DFT results

Formula	Symmetry	System	Functional	Remark	Result	lab value
Hf₂Nb	P3̄m1	at 1 GPa	DFT-PBE	-	lattice constant a 3.210 Å; lattice constant c 14.25 Å; density 11.75 g/cm³; mean distance to the nearest neighbour 2.937 Å	-
Cs3LuF3Br3	R3m	at 1 GPa	DFT-PBE	-	volume 31.7 Å³ per atom	-
RuCoNiSi₆	P3m1	-	DFT-PBEsol	-	lattice constant a 3.812 Å; lattice constant c 9.565 Å; density 5.343 g/cm³; mean distance to the nearest neighbour 2.313 Å; shortest distance from Co to its first shell of neighbours 2.257 Å; longest distance from Co to its first shell of neighbours 2.341 Å	-
trigonal barium disilicide	-	-	DFT-PBE	-	formation energy -0.37 eV per atom	BaSi2 (Pnma): formation enthalpy -140 kJ/mol (powder, Knudsen effusion vapour pressures)
ScYAl₄N₆	Cm	-	rev-vdW-DF2	-	hole mass (harmonic mean over directions) 1.478 m_e	-
InGa₃	P6₃/mmc	-	DFT-PBE	-	formation energy 0.03 eV per atom	-
hcp copper	-	biaxially strained by +2% in the (0001) plane, cell otherwise fixed	GFN1-xTB (tight binding)	without LO-TO splitting	highest zone-center phonon frequency 136 cm⁻¹	-
InGaPSb	Pmm2	-	DFT-PBE	-	lowest optical phonon at the zone centre (negative if imaginary) 56.35 cm⁻¹	-
Zn₂GeSiN₄	Pc	-1% [001] uniaxial strain	DFT-PBEsol	-	mean electron effective mass 0.26 electron masses	-
beta-silicon nitride	-	+0.8% [0001] uniaxial strain	MACE-MPA-0 (machine-learned potential)	-	energy relative to the unstrained cell 0.939 meV/atom; uniaxial stress, positive in tension 3.533 GPa	-
FeCoB₂	Pmn2₁	+1.5% biaxial strain parallel to (001)	DFT-PBE	-	longest distance from B to its first shell of neighbours 1.823 Å; strain normal to the (001) plane -1.159 %	-
FeCo₂MnNi₄	P4̄m2	-	LDA (VWN)	-	net magnetic moment 1.27 μB per atom	-
BaTiO3	Amm2	-2.4% biaxial strain in the (001) plane	DFT-PBEsol	doubtful	static dielectric constant 53.5	unstrained BaTiO3 (orthorhombic, Amm2): static permittivity 800 (213 to 268 K, approximate, below 1e8 Hz)
tungsten dioxide	-	ultrathin sheet	HSE06@PBE	-	ionization potential 6.64 eV	-
cubic boron arsenide	-	-0.8% biaxial strain parallel to (001)	PET-OMat-S (machine-learned potential)	without LO-TO splitting	highest zone-center phonon frequency 695 cm⁻¹	unstrained BAs (zinc blende, F-43m): highest zone-centre phonon 698 cm⁻¹ (single crystal, 294 K, Raman spectroscopy)
Janus SnSSe	P3m1	-	PBE+D3(BJ)	doubtful	elastic constant C11 113.0 GPa	-
Sc₂InY₂N₅	R3̄m	-	PET-OMat-S (machine-learned potential)	-	bulk modulus 169 GPa	-
InAlSb₂	P4̄m2	-	DFT-PBEsol	-	lowest optical phonon at the zone centre (negative if imaginary) 47.11 cm⁻¹	-
InCuNiSn	Pmm2	at the lattice parameters of AgCuNiSn	DFT-PBEsol	-	density of states within about 0.2 eV of the Fermi level 0.297 states/eV per atom	-
Li2TaNbO6	R3	+1% biaxial strain in the (0001) plane	PET-MAD-S 1.6 (machine-learned potential)	-	volume 11.3 Å³ per atom	-
SrAgSH	P4/nmm	-	LAK	doubtful	hole mass (harmonic mean over directions) 1.180 m_e	-
SnC₂O₆	C222	-	DFT-PBEsol	-	density 3.657 g/cm³; mean distance to the nearest neighbour 1.442 Å; lattice constant a 4.438 Å; lattice constant b 8.859 Å; lattice constant c 5.513 Å; mean distance from the C site to its 4 nearest neighbours 1.391 Å	-
NiO	Fm-3m	-1.2% biaxial strain in the (001) plane	MACE-MPA-0 (machine-learned potential)	not the ground state	volume 9.4 Å³ per atom	unstrained NiO (Fm-3m): volume 9.11 Å³/atom (diffraction)
cubic Laves phase Be₂Ta	-	at 9 GPa	DFT-r2SCAN	-	lowest optical phonon at the zone centre (negative if imaginary) 190.3 cm⁻¹	-
Cs₂MnFeS₄	Imm2	-	PET-OMat-S (machine-learned potential)	not the ground state	lowest optical phonon at the zone centre (negative if imaginary) 26.83 cm⁻¹	-
tungsten phosphide	P6₃/mmc	at 2.5 GPa, starting from the wurtzite structure	DFT-PBEsol	-	density 10.33 g/cm³; mean distance to the nearest neighbour 2.334 Å; shortest distance from W to another atom 2.334 Å	WP (Pnma) at ambient pressure: density 12.365 g/cm³ (X-ray)
FeSi-type osmium monosilicide	-	-	DFT-PBE	without LO-TO splitting	highest zone-center phonon frequency 479 cm⁻¹	-
Ni₃Si₅Bi	P3m1	-	DFT-PBEsol	-	computed band gap 0.00 eV	-
CdZnTe₂	R3m	-	revPBE+D3(BJ)	-	volume 30.9 Å³ per atom	-
AgGa2As2	Cmmm	-	DFT (LDA)	-	formation energy 0.12 eV per atom	-
arsenic(III) iodide	-	ultrathin sheet	DFT-PBE	-	mean electron effective mass 0.47 electron masses	-
MgCdTe₂	R3m	-	SevenNet-l3i5 (machine-learned potential)	-	volume 35.5 Å³ per atom	-